Simulation summary

* Mo3WS7Te (P3m1), +2% (0001) biaxial strain, out-of-plane dimension fixed: HSE06@PBE calculated VBM–CBM gap 0.6 eV
* NaScTe2 (I4/mcm), at 1 GPa: PBE0 calculated VBM–CBM gap 2.2 eV [expt.: NaScTe2 (R-3m) at ambient pressure: band gap = 1.2 eV (powder, optical absorption)]